## YPtSi in Pnma
rev-vdW-DF2 results
density of states within about 0.4 eV of the Fermi level: 0.414 states/eV per atom

## stishovite (SiO$_{2}$) in P4$_{2}$/mnm
r²SCAN results
lattice constant a: 4.183 Å
lattice constant c: 2.673 Å
density: 4.266 g/cm³
mean distance to the nearest neighbour: 1.762 Å
mean distance from Si to its 6 nearest neighbours: 1.778 Å
experiment: a = 4.18, c = 2.67 Å (stishovite, 298 K), density 4.3 g/cm³ (stishovite, approximate)

## Li$_{4}$PtO$_{4}$ in I4/m
PBEsol results
remark: doubtful: a missing or small moment may come from starting with too little spin, or none
density of states within about 0.4 eV of the Fermi level: 0.659 states/eV per atom

## Ti$_{4}$CoAl$_{3}$ in Cm, Ir$_\text{Co}$ defect, 1 in 5
HSE06 results
substitution energy: -2.12 eV

## Cu2RhSe4 in P2/m
r²SCAN results
density of states within about 0.2 eV of the Fermi level: 0.457 states/eV per atom

## C8N4H24BrCl in P21
r²SCAN results
elastic Debye temperature: 318.5 K

## VFe$_{2}$Pd$_{4}$Pt$_{2}$ in C2/m
PBEsol results
remark: doubtful
formation energy: -0.24 eV per atom

## CaFAt in P4/nmm, free-standing 2D crystal, 1 layer
r2SCAN+D4 results
calculated smallest direct gap: 4.272 eV

## Mg3Co4Si4 in I-43m, Cd substituting for Mg, 1 in 12
LDA results
density of states within about 0.4 eV of the Fermi level: 0.414 states/eV per atom

## CdO in P63/m
HSE06 results
volume: 19.9 Å³ per atom
experiment: CdO (Fm-3m): volume 12.94 Å³/atom (diffraction)

## K$_{3}$Ir$_{2}$O$_{6}$ in R$\bar{3}$, neutral V$_\text{Ir}$ defect (site 1 of 3), 44-atom cell
PBEsol results
remark: doubtful: differences from other cells or methods may come from unequal k-meshes, smearings or other settings
largest spin moment on one atom: 0.812 μB

## 2H-CuAlO2 in P63/mmc, Au substituting for Al, 1 in 8
r²SCAN results
remark: doubtful: the moment doesn't fit the electron count, so bands are partly filled on this k-mesh
net spin moment of the cell: 1.04 μB
largest spin moment on one atom: 0.456 μB

## NbTeI3 in P2/c, sheet, 1 layer
PET-MAD-S 1.6+D3(BJ) (machine-learned potential) results
cleavage energy: 0.25 J/m²

## Al$_{3}$PO$_{7}$ in R3m, neutral V$_\text{O}$ defect (4-fold site), 33-atom cell, from the pure elements
r²SCAN results
remark: doubtful: two programs disagree under PBEsol
formation energy: 5.79 eV

## YMnAl$_{3}$ in Pm$\bar{3}$m
WC results
density of states within about 0.4 eV of the Fermi level: 0.389 states/eV per atom

## NbIr$_{4}$Al$_{5}$ in P4/mmm
MS-B86bl results
density of states within about 0.2 eV of the Fermi level: 0.241 states/eV per atom

## Mg$_{2}$YAu in F$\bar{4}$3m
r²SCAN results
lattice constant a: 6.981 Å

## PtPd$_{2}$Al in I4/mcm, Mn$_\text{Pt}$ defect, 1 in 8
r²SCAN results
lattice constant a: 5.420 Å
lattice constant c: 7.955 Å
mean distance from the doped site to its 12 nearest neighbours: 2.763 Å
change in volume per atom: 0.307 %

## Sc$_{4}$PdZnAl$_{2}$ in R$\bar{3}$m, neutral Sc$_\text{Zn}$ defect, 32-atom cell, from the pure elements
PBEsol results
formation energy: 1.20 eV

## ordered PtS$_{0.2}$Se$_{1.8}$ in P3m1, neutral Se$_\text{i}$ defect, 45-atom cell, from the pure elements
r²SCAN results
remark: doubtful: it includes the strain energy of another functional's geometry
formation energy: 2.03 eV

## Rb$_{2}$NbCl$_{6}$ in Fm$\bar{3}$m, Te$_\text{Cl}$ defect, 1 in 24
r²SCAN results
density of states within about 0.4 eV of the Fermi level: 0.710 states/eV per atom

## Mg$_{7}$CuO$_{8}$ in P4/mmm, neutral V$_\text{Mg}$ defect (site 2 of 4), 64-atom cell
r²SCAN results
density of states within about 0.4 eV of the Fermi level: 0.141 states/eV per atom

## Ba$_{6}$Au$_{2}$Al in Fmmm, (100)-oriented surface, 11.4 Å film
r²SCAN results
density of states within about 0.2 eV of the Fermi level: 0.922 states/eV per atom

## Mg$_{3}$Hf$_{2}$TiN$_{6}$, (100)-cut slab, about 13 Å thick (on the ordered crystal's own axes), with Zn for the outermost Mg
r²SCAN results
calculated band gap: 1.15 eV

## CoCuAl$_{5}$ in R3m, (11$\bar{2}$0)-oriented surface, 4.2 Å film
r²SCAN results
remark: doubtful
spin polarisation near the Fermi level: -12.42 %

## TlGeSbBr$_{6}$ in P312, (11$\bar{2}$0)-oriented surface, 7.1 Å film
HSE06 results
remark: doubtful: the cells may differ in a second way, such as a distortion that only some of them made, so their differences needn't come from the stated change
calculated smallest direct gap: 3.289 eV

## MgFeF$_{4}$ in C2/c
PET-OMat-S (machine-learned potential) results
lowest optical phonon at the zone centre (negative if imaginary): 127.8 cm⁻¹

## KMoPO$_{5}$Cl in P4/nmm, (100)-oriented surface, 6.4 Å film
LDA results
remark: doubtful: it includes the strain energy of another functional's geometry
surface energy: 0.29 J/m²

## HfTiSnSe$_{2}$S$_{4}$ in Cm
rev-vdW-DF2 results
formation energy: -1.11 eV per atom

## Zr$_{5}$RhZn$_{4}$ in P4/mmm, neutral B$_\text{i}$ defect, 40-atom cell, from the pure elements
PBEsol results
formation energy: 0.00 eV

## La$_{3}$Co$_{2}$Sn$_{7}$ in P2/m, neutral V$_\text{Sn}$ defect (site 1 of 4), 24-atom cell
HSE06 results
density of states within about 0.4 eV of the Fermi level: 0.458 states/eV per atom

## FeCo$_{3}$Ge in Cmcm
PBEsol results
net magnetic moment: 1.27 μB per atom